Calculated properties

DFT-PBEsol gives PtGd [Pnma, #62] a volume of 21.9 Å³ per atom. When it is measured, the volume is 22.25 Å³/atom (diffraction).